inverse perovskite Ba3PbO (Pm-3m); r2SCAN+rVV10; cell volume per atom: 32.4 Å³/atom [expt.: volume = 32.54 Å³/atom (diffraction)]
tetragonal In2AlSb3 (I-4m2); DFT-HSE06; calculated minimum direct band gap: 0.94 eV; bandgap calculated with spin–orbit coupling (SOC): 0.70 eV
tetragonal Ti2Mo (I4/mmm); DFT-r2SCAN (remark: the magnetic order is undecided); net spin moment: 0.29 μ_B/atom
hexagonal TiCoGe (P-62m), (11-21)-oriented surface; DFT-r2SCAN; r²SCAN adsorption energy E_ads of molecularly adsorbed H2O: -1.04 eV
monoclinic KTlZrS3 (P2_1/m); r2SCAN+rVV10; density ρ: 4.76 g cm⁻³; E_hull (compound itself excluded from the hull): -4 meV atom⁻¹; E_coh: 4.54 eV atom⁻¹
Tb (Fm-3m); DFT-r2SCAN; cell volume per atom: 31.9 Å³/atom [expt.: Tb (P63/mmc): volume = 31.97 Å³/atom (diffraction)]
cubic ZnTe (F-43m); DFT-r2SCAN; electronic contribution to the dielectric constant from r2SCAN: 7.82 [expt.: electronic permittivity = 7.3 (zincblende)]
cubic Hf3N4 (I-43d); r2SCANh; calculated minimum direct band gap: 1.96 eV; bandgap calculated with spin–orbit coupling (SOC): 1.85 eV; density ρ: 13.06 g cm⁻³; E_hull (compound itself excluded from the hull): 87 meV atom⁻¹ [expt.: band gap = 2.05 eV (soft X-ray absorption and emission spectroscopy), band gap = 1.8 eV (cubic Th3P4 type, nearly direct; spectroscopy combined with theory, soft X-ray spectroscopy), density = 13.06 g/cm³ (cubic (c-Hf3N4))]